dialuminum trisulfide (C2/m), (1 0 0) surface, 22.3 Å film / DFT-PBEsol / specific surface energy 0.27 J m-2
WSSe (Pnnm) / rev-vdW-DF2 / E$_{onset}$ (α = 10 μm⁻¹) 1.931 eV / R(589 nm) 42.20 % / index of refraction at 589 nm 4.629 / extinction coefficient at 589 nm 0.592 / index of refraction at 193 nm 1.800 / extinction coefficient at 193 nm 2.359
manganese ditelluride (Pa$\bar{3}$), (0 0 1) surface, 12.6 Å film / DFT-HSE06 / calculated band gap 0.00 eV
ditin trisulfide, neutral Sn-on-S antisite defect (3-fold site) in a sheet, 30-atom cell, S-rich / DFT-HSE06 / formation enthalpy 3.30 eV
trizinc divanadate (Cmce), Bi-on-vanadium substitution, 1 in 4 / DFT-r2SCAN / calculated maximum bandgap in the neighbourhood of the Fermi energy 1.376 eV / calculated gap between the highest occupied and lowest unoccupied levels 1.376 eV [measured: undoped Zn3V2O8 (Cmce): band gap = 2.96 eV (powder, UV-vis absorption edge with integrating sphere)]
Zn$_{2}$In$_{3}$AlO$_{8}$ (R$\bar{3}$m), Sn-on-In substitution, 1 in 6 / DFT-PBEsol / energy of substitution 0.63 eV
tetragonal indium(II) telluride / DFT (LDA) / volume 29.3 Å3/atom [measured: InTe (Fm-3m): volume = 29.22 Å³/atom (diffraction)]
Pd$_{5}$GaP (P4/mmm), Zn-on-Ga substitution, 1 in 4 / BEEF-vdW / average DOS within approximately ±0.4 eV of the Fermi level 0.242 states/eV per atom
TiCu$_{2}$ (Fd$\bar{3}$m), vanadium-on-Ti substitution, 1 in 8 / DFT-r2SCAN / average DOS within approximately ±0.4 eV of the Fermi level 0.762 states/eV per atom / spin polarisation near the Fermi level 12.44 % / largest on-site spin moment 2.594 μB
zinc aluminum selenide (I$\bar{4}$2m), (1 0 1) surface, 4.9 Å film / BLYP / calculated band gap 1.40 eV [measured: bulk ZnAl2Se4 (I-4): band gap = 3.52 eV (13 K, optical energy gap)]
AlB2-type TiB2 (P6/mmm), Re substituting for Ti, 1 in 8 / DFT-PBEsol / energy of substitution 3.12 eV
BaO8Cl2 (Fddd), N substituting for O (2-fold site), 1 in 32 / DFT-PBEsol / calculated maximum bandgap in the neighbourhood of the Fermi energy 4.424 eV / calculated gap between the highest occupied and lowest unoccupied levels 0.548 eV
ZrNbGa (P4/nmm) / SevenNet-l3i5 (machine-learned potential) / volume 19.1 Å3/atom
MoSi2-type Au2Al (I4/mmm), Ag substituting for Al, 1 in 9 / DFT-r2SCAN / average DOS within approximately ±0.4 eV of the Fermi level 0.238 states/eV per atom
RuPtNi$_{2}$Si$_{8}$ (P$\bar{1}$), neutral Ni vacancy, 36-atom cell / DFT-r2SCAN / average outward breathing displacement of the defect's nearest neighbours -0.087 Å / maximum atomic displacement in the host lattice 0.401 Å
Cd$_{2}$Zn$_{2}$SeTe$_{3}$ (P3m1), Sb-on-Te substitution (site 2 of 3), 1 in 12 / DFT-r2SCAN (remark: doubtful: the moment doesn't fit the electron count, so bands are partly filled on this k-mesh) / total spin moment per cell 0.556 μB / largest on-site spin moment 0.138 μB
Cu$_{4}$Zn$_{5}$ (I4/mmm) / DFT-r2SCAN / a 7.942 Å / c-axis lattice parameter 3.617 Å
Na$_{6}$AsBi (P$\bar{6}$m2), (11$\bar{2}$0) surface, 7.9 Å film / optPBE-vdW / WF 3.73 eV
GeSb$_{2}$S$_{4}$ (R3m), under -0.8% of biaxial strain in the (0001) plane / rev-vdW-DF2 / a 3.832 Å / c-axis lattice parameter 38.08 Å
Ru$_{2}$CoAl$_{3}$ (P4/nmm), (1 0 0) surface, 6.2 Å film / HISS / calculated band gap 0.00 eV
RhCu$_{3}$ (I4/mmm) / r2SCAN+rVV10 / average DOS within approximately ±0.4 eV of the Fermi level 0.789 states/eV per atom
LaZn$_{4}$ (Cmcm) / DFT-PBEsol / calculated band gap 0.00 eV
RaCd$_{2}$As$_{2}$ (P$\bar{3}$m1), (11$\bar{2}$0) surface, 6.8 Å film / DFT-r2SCAN / specific surface energy 0.57 J m-2
AISe (R$\bar{3}$m), Pt-on-In substitution, 1 in 7 / DFT-PBEsol / energy of substitution 0.33 eV